Computed values

According to PBEsol, CsRbPb2Cl3IBr2 (Pmm2) has a V/N of 39 A^3/atom.

According to MACE-MPA-0 (machine-learned potential), NiCoPd (P3m1) has a V/N of 13 A^3/atom.

According to PBE+D3(BJ), alpha-CsHF2 has a V/N of 19 A^3/atom.

At the MACE-MPA-0 (machine-learned potential) level, B4P3N (Cm) shows a V/N of 11 A^3/atom.

According to PBEsol, In4Ga2P3As3 (Cm) has a V/N of 25 A^3/atom.

At the PBEsol level, NbMo (P2/m) shows a V/N of 16 A^3/atom.

According to MACE-MPA-0+D3(BJ) (machine-learned potential), AuSbO4 (C2/c) has a V/N of 17 A^3/atom.

According to r2SCAN, β-Li2SO4 (P21/c) has a V/N of 12 A^3/atom. When it is measured, the volume is 11.70 Å³/atom (diffraction).

According to r2SCAN, FeNiB2 (Pmn21) has a V/N of 8 A^3/atom.

At the MACE-MPA-0 (machine-learned potential) level, Na2Bi2S3O (Imm2) shows a V/N of 22 A^3/atom.

At the r2SCAN level, WCrO6 (Imma) shows a V/N of 14 A^3/atom.

At the PBE level, Y3Sb2As (Immm) shows a V/N of 28 A^3/atom.

At the PBE level, HfNi2GaAs (I4mm) shows a V/N of 15 A^3/atom.

According to PET-MAD-S 1.6 (machine-learned potential), monoclinic CuF2 (P2_1/c) has a V/N of 11 A^3/atom. When it is measured, the volume is 11.45 Å³/atom (diffraction).

According to LDA, spinel ZnIn2O4 (Fd-3m) has a V/N of 12 A^3/atom.

According to PBE, Te3CrO12 (Pmm2) (remark: doubtful) has a V/N of 14 A^3/atom.

At the PET-OMAD-S (machine-learned potential) level, Zn4S3O (Pm-3m) shows a V/N of 14 A^3/atom.

According to PBE+D3(BJ), MoReS4 (Cm) has a V/N of 17 A^3/atom.

According to MACE-MPA-0 (machine-learned potential), HfZrGeTiO8 (P2) has a V/N of 13 A^3/atom.

According to PBEsol, GaAlNP (P3m1) has a V/N of 15 A^3/atom.

According to r2SCAN+D3(BJ), CuI (P3m1) has a V/N of 26 A^3/atom. As measured, CuI (F-43m) has a volume of 29.08 Å³/atom (diffraction).

According to r2SCAN, W2Ag (Fmmm) has a V/N of 16 A^3/atom.

At the PBEsol level, SiCO4 (C2221) shows a V/N of 10 A^3/atom.

According to MACE-MPA-0+D3(BJ) (machine-learned potential), defect chalcopyrite CdIn2Se4 (I-4) has a V/N of 29 A^3/atom.